First-principles data

Within GFN1-xTB (tight binding), alpha-trisilicon tetranitride (-0.8% uniaxial strain along [0001]) is found to have an atomic volume of 11.4 Å³ per atom. When unstrained Si3N4 (P31c) is measured, the volume is 10.49 Å³/atom (diffraction).

Within GGA-PBEsol, GaInPSb (Cm) (-0.8% uniaxial strain along [001]) is found to have an atomic volume of 26.7 Å³ per atom.

Within r²SCAN, 6H-carborundum (P6$_3$mc) (started as P63mc) is found to have an atomic volume of 10.4 Å³ per atom. Experiment gives it a volume of 10.36 Å³/atom (6-layer polytype, diffraction).

Within r²SCAN, ruthenium nickel germanide (RuNiGe$_2$) (Pmn2$_1$) is found to have an atomic volume of 14.1 Å³ per atom.

cubic δ-bismuth sesquioxide was studied in PET-OMat-S (machine-learned potential), where its atomic volume equals 17.4 Å³ per atom. Experimentally, it has a volume of 16.19 Å³/atom (diffraction).

Ta2NbN3 (P-6) (-3.6% biaxial strain in the (0001) plane) was studied in GGA-PBE, where its atomic volume equals 11.0 Å³ per atom.

Within Stillinger-Weber (force field), Zn$_4$Cd$_4$Te$_7$Se (P3m1) is found to have an atomic volume of 30.2 Å³ per atom.

Within SCAN, potassium lithium niobium oxide (KLiNb$_2$O$_6$) (R3m) is found to have an atomic volume of 15.3 Å³ per atom.

Ru7Rh3 (P-6m2) was studied in GGA-PBEsol, where its atomic volume equals 13.4 Å³ per atom.

AlB$_3$P$_4$ (P$\bar{6}$m2) was studied in PBE+D3(BJ), where its atomic volume equals 17.5 Å³ per atom.

holmium silver selenide (HoAgSe$_2$) (I4$_1$/amd) was studied in GGA-PBEsol, where its atomic volume equals 23.0 Å³ per atom.

PX-phase lead(II) titanate (-0.75% biaxial strain in the (001) plane) was studied in GGA-PBE, where its atomic volume equals 15.1 Å³ per atom. Experimentally, unstrained PbTiO3 (I4/m) has a volume of 14.65 Å³/atom (293 K, diffraction).

BST 50/50 (P4/mmm) was studied in GGA-PBE, where its atomic volume equals 12.6 Å³ per atom.

indium aluminum antimonide (InAl$_2$Sb$_3$) (I$\bar{4}$m2) was studied in r²SCAN, where its atomic volume equals 31.3 Å³ per atom.

Re$_2$YSiC (Cmcm) was studied in SevenNet-0 (machine-learned potential), where its atomic volume equals 15.8 Å³ per atom.

Within MACE-MPA-0 (machine-learned potential), PbSrRu2O6 (Fm-3m) is found to have an atomic volume of 12.8 Å³ per atom.

Within RPBE, zirconium silicon sulfide (P4/nmm) is found to have an atomic volume of 17.5 Å³ per atom. In experiments on it, the volume is 16.86 Å³/atom (diffraction).

In$_4$PNSb$_2$ (Pmm2) was studied in PET-OMat-S (machine-learned potential), where its atomic volume equals 27.8 Å³ per atom.

Ta$_3$CN$_2$ (Amm2) (+1.6% uniaxial strain along [100]) was studied in GGA-PBEsol, where its atomic volume equals 11.6 Å³ per atom.

Within GGA-PBEsol, MnHgSSe (Cm) (+3% biaxial strain in the (001) plane) is found to have an atomic volume of 25.1 Å³ per atom.

ZnPbSSe (P3m1) was studied in PBE+U, where its atomic volume equals 28.1 Å³ per atom.

Within PET-OMAD-S (machine-learned potential), ZrAlCN (P4/mmm) (-1.5% biaxial strain in the (001) plane) is found to have an atomic volume of 10.8 Å³ per atom.

Within GGA-PBEsol, copper silver sulfide (Cmcm) (+1.5% biaxial strain in the (100) plane) is found to have an atomic volume of 17.8 Å³ per atom. Experiment gives unstrained AgCuS (Cmcm) a volume of 18.00 Å³/atom (diffraction).

NiLiOS (R3m) (at 4 GPa) was studied in GGA-PBEsol, where its atomic volume equals 10.5 Å³ per atom.